First-principles data

sulfur(IV) oxide (No. 41), at 0.5 GPa | rev-vdW-DF2 | volume 16.6 Å³ per atom; vs expt.: SO2 (Aea2) at ambient pressure: volume 18.45 Å³/atom (143 K, diffraction)
LaFeC2 (No. 9) | PET-OMat-S (machine-learned potential) | volume 13.7 Å³ per atom
PuGa (No. 139), +1.5% uniaxial strain along [110] | PBEsol | volume 20.4 Å³ per atom
HfSiO4 (I41/amd), +0.75% uniaxial strain along [110] | PBEsol | volume 10.7 Å³ per atom; vs expt.: unstrained HfSiO4 (I41/amd): volume 10.73 Å³/atom (diffraction)
Pb2ErNbO6 (No. 225) | PBEsol | volume 14.3 Å³ per atom
ZrNbGaC (No. 156) | MACE-MPA-0 (machine-learned potential) | volume 15.8 Å³ per atom
Mg3HgS3Se (No. 38) | r2SCAN | volume 24.3 Å³ per atom
KHf2PbS6 (C2/c) | PBEsol | volume 24.7 Å³ per atom